crystal & symmetry & system & theory & remark & result & expt. \\
\hline
orthorhombic GaAl$_2$Cd$_3$Ir$_6$ & Cmmm & - & hybrid DFT (HSE06) & - & formation enthalpy -0.44 eV/atom & - \\
monoclinic CaK$_2$Cl$_4$ & C2/m & - & MACE-MPA-0 (machine-learned potential) & - & G$_{VRH}$ 6.22 GPa; Hill-averaged Young's modulus 16.59 GPa; VRH Poisson's ratio 0.335; isotropic aggregate V$_P$ 3.481 km/s; transverse elastic wave velocity in the polycrystal 1.735 km/s; elastic Debye temperature θ$_D$ 186.8 K & - \\
tetragonal Al$_4$NiSi & P4/mmm & - & DFT-PBEsol & - & atomic volume 16.2 Å3/atom & - \\
tetragonal Al$_2$Nb$_3$ & P4/mbm & - & AM05 & doubtful: it includes the strain energy of another functional's geometry & formation enthalpy -0.25 eV/atom & - \\
rhombohedral Pt$_2$Zr$_2$GeSi & R3m & - & DFT (r2SCAN) & - & electron effective mass m* 1.13 m_0 & - \\
hexagonal Cu$_2$Ca$_2$PAs & P$\bar{6}$m2 & - & BEEF-vdW & doubtful: the gap is so narrow that the bands may be crossed or inverted & calculated minimum direct band gap 0.642 eV & - \\
BaCd2O3 & Immm & - & MACE-MPA-0 (machine-learned potential) & without LO-TO splitting & maximum zone-center phonon frequency (no LO-TO splitting) 386 cm^-1 & - \\
NaSr2LaSe4 & P2/m & on the lattice of NaSr2LaS4 & hybrid DFT (HSE06) & - & minimum optical phonon frequency ω$_{min}$ at the Γ point (imaginary modes negative) 59.89 cm^-1 & - \\
tetragonal Na$_4$Rb$_2$KCsTe$_4$ & I4mm & - & r2SCAN+D4 & - & static ε$_r$ 7.9 & - \\
monoclinic Mo$_5$Ta & C2/m & - & hybrid DFT (HSE06) & doubtful: it includes the strain energy of another functional's geometry & formation enthalpy -0.09 eV/atom & - \\
monoclinic Tl$_2$CaI$_4$ & C2/m & 3 GPa & LDA (VWN) & - & calculated minimum direct band gap 2.424 eV & - \\
tetragonal AuAs & I4/mmm & - & HSEsol & - & electronic density of states near the Fermi level (within about 0.2 eV) 0.282 states/eV per atom; mean Fermi speed 12.51 10⁵ m/s & - \\
tetragonal Nb$_5$TiSb$_2$ & P$\bar{4}$m2 & - & DFT-PBEsol & - & minimum optical phonon frequency ω$_{min}$ at the Γ point (imaginary modes negative) 103.8 cm^-1 & - \\
triclinic AlGaHgTe$_2$SSe & P1 & - & DFT-PBEsol & doubtful & static ε$_r$ 13.8 & - \\
LiVO3 & Cm & - & r2SCANh & - & calculated bandgap 3.94 eV & LiVO3 (C2/c): band gap = 3.1 eV (powder, 295 K, diffuse reflectance) \\
tetragonal V$_2$ZrScAs$_2$ & I4mm & - & DFT (r2SCAN) & without LO-TO splitting & maximum zone-center phonon frequency (no LO-TO splitting) 304 cm^-1 & - \\
tetragonal ordered Na$_{0.5}$Li$_{1.5}$Se & P$\bar{4}$m2 & - & DFT-PBEsol & without LO-TO splitting & maximum zone-center phonon frequency (no LO-TO splitting) 405 cm^-1 & - \\
monoclinic GaIn$_3$P$_2$Sb$_2$ & C2 & - & DFT (LDA) & - & atomic volume 27.4 Å3/atom & - \\
rhombohedral Ta$_2$BaAs$_2$O$_{11}$ & R$\bar{3}$m & +2.4% isotropic strain within the (11$\bar{2}$0) plane & DFT (r2SCAN) & - & atomic volume 16.1 Å3/atom & - \\
tetragonal SnAg$_2$Mg & P4/mmm & - & DFT (r2SCAN) & - & calculated bandgap 0.00 eV & - \\
hexagonal ordered Si$_{0.5}$Sn$_{0.5}$ & P$\bar{6}$m2 & - & DFT-PBEsol & doubtful: the gap is so narrow that the bands may be crossed or inverted & calculated bandgap 0.07 eV & - \\
trigonal Si$_3$C & P$\bar{3}$m1 & uniaxial strain ∥ [11$\bar{2}$0]: +3% & DFT-PBEsol & - & atomic volume 14.7 Å3/atom & - \\
NaRuPb2O6 & R3 & - & DFT (r2SCAN) & - & minimum optical phonon frequency ω$_{min}$ at the Γ point (imaginary modes negative) 78.86 cm^-1 & - \\
tetragonal Cd$_2$Ba$_2$As$_2$O & I4/mmm & - & DFT (r2SCAN) & - & minimum optical phonon frequency ω$_{min}$ at the Γ point (imaginary modes negative) 27.29 cm^-1 & - \\
alpha-VSr$_2$O$_4$ & I4/mmm & ε$_{biax}$ = +2.4% in the (100) plane, all other strains zero & DFT (r2SCAN) & - & electronic density of states near the Fermi level (within about 0.2 eV) 0.304 states/eV per atom; spin polarization P close to the Fermi level 99.01 %; maximum atom-resolved spin moment 0.870 μB; E$_{strained}$ − E$_{unstrained}$ 14.80 meV/atom; mean in-plane stress σ$_∥$ (positive = tensile) 6.994 GPa & - \\
trigonal InPd$_4$Au & P3m1 & - & PET-OMAD-S (machine-learned potential) & - & atomic volume 15.9 Å3/atom & - \\
Ba3Hf2O7 & I4/mmm & +1.5% biaxial strain in the (100) plane & PET-OMat-S (machine-learned potential) & - & E$_{strained}$ − E$_{unstrained}$ 5.636 meV/atom; mean in-plane stress σ$_∥$ (positive = tensile) 3.593 GPa & - \\
rhombohedral PdNi$_2$Co & R$\bar{3}$m & - & PBEsol+DMFT & - & largest screened d-shell local moment in the paramagnetic phase 1.314 μB; maximum short-time (τ = 0) d-shell moment 1.791 μB; quasi-particle mass in units of the bare band mass 2.913 & - \\
tetragonal Al$_2$SrTe$_4$ & I422 & - & hybrid DFT (HSE06) & - & calculated minimum direct band gap 2.328 eV & - \\
tetragonal InSc$_2$YN$_4$ & I4/mmm & uniaxial strain ∥ [110]: +2% & GW (G0W0 from PBEsol) & - & calculated bandgap 1.62 eV & - \\
Nb3AlC2N2 & P3m1 & - & DFT-PBEsol & - & lattice parameter along the a axis 3.244 Å; lattice parameter c 11.23 Å; density 5.806 g/cc; ⟨d$_{NN}$⟩ 1.980 Å & - \\
tetragonal Sc$_3$Si$_2$ & P4/mbm & - & r2SCAN+SOC & - & formation enthalpy -0.79 eV/atom & - \\